Computed values

A random alloy of YInO3 (Ia-3) was studied in HSE06, where its calculated band gap with SOC equals 3.82 eV. Experimentally, undoped YInO3 (P63cm) has a band gap of 3.8 eV (powder, diffuse reflectance edge).
The lanthanum-barium pair (La_Hf–Ba_Hf) in monoclinic hafnium oxide was studied in PBE0, where its pair binding energy for (Ba_Hf–La_Hf)^3- formed from Ba_Hf^2- + La_Hf^- (energy cost of separating the pair) equals -0.11 eV.
Within HSE06, potassium diffusing interstitially in zinc sulfide (ZnS) (F-43m) (zinc-blende, q = +1) (remark: The lowest form's or the saddle's largest moves, in the smaller cell and then in HSE06, add up to over 0.8 Å, so HSE06's value is less sure) is found to have an E_m (3D) of 0.29 eV.
silver tantalate (AgTaO3) (R-3c) was studied in r2SCAN, where its calculated minimum direct band gap with spin-orbit coupling equals 2.25 eV.
The tin-selenium pair (Sn_Ga–Se_As) in zinc-blende gallium arsenide (F-43m) was studied in HSE06 (remark: shallow levels aren't counted), where its highest thermodynamically stable charge state equals 2 e and its q_min (most negative stable charge) equals 0 e.
Within r²SCAN+U, a random mixed crystal of YCo0.25V0.75O3 (Pnma) is found to have a mean nearest-neighbour V–O distance of 1.99 Å and a mean nearest-neighbour Co–O distance of 2.08 Å.
Within r²SCAN with HSE06 band edges, a native selenium interstitial in ordered ZnSe0.5S0.5 (P-4m2) is found to have a number of unpaired electrons per defect of charge +2 of 0.00, a number of unpaired electrons per defect of charge +1 of 1 and a number of unpaired electrons per defect of charge 0 of 0.00.
Within HSE06, a random mixed crystal of AgInS0.75Se1.25 (I-42d) is found to have a calculated electronic band gap of 1.13 eV.
The (0 0 1) face of hafnium triselenide (HfSe3) (P21/m) (top layer 2 Se, then Hf) was studied in r²SCAN+rVV10, where its cleavage energy equals 21.3 meV Å⁻² and its directionally averaged tensile surface stress equals 0.0 N/m.
Within r2SCAN, BiB2O4F(2-1-11) surface (P32) (top layer O, then BO, from the bulk band edges) is found to have an ionisation energy of 7.20 eV.
The (11-20) surface of Ge8Te7Se (R3m) (ending in half a plane of Ge2Te4 over Ge, from the bulk band edges) was studied in r²SCAN+rVV10, where its ionisation energy equals 4.58 eV.
The (1 1 0) face of Ce-Pt compound CePt (Cmcm) (top layer Ce, then Pt) was studied in r2SCAN, where its E_surf equals 1.23 J/m2.
Within r2SCAN, a small electron polaron in NaLiB2N2H10 (P-1) (remark: no self-trapped carrier was found) is found to have a self-trapping energy of 0.00 eV.
delafossite YCuO2(11-20) surface (R-3m) (top layer YCuO2, then YCuO2) was studied in r2SCAN, where its E_surf equals 1.13 J/m2.
Within r2SCAN, the (001) surface of U3Fe4Ge4 (Immm) (ending in UGe2 over U) is found to have a work function φ of 4.17 eV.
Within r2SCAN, a self-trapped electron in KH (Fm-3m) (remark: no self-trapped carrier was found) is found to have a self-trapping energy of 0.00 eV.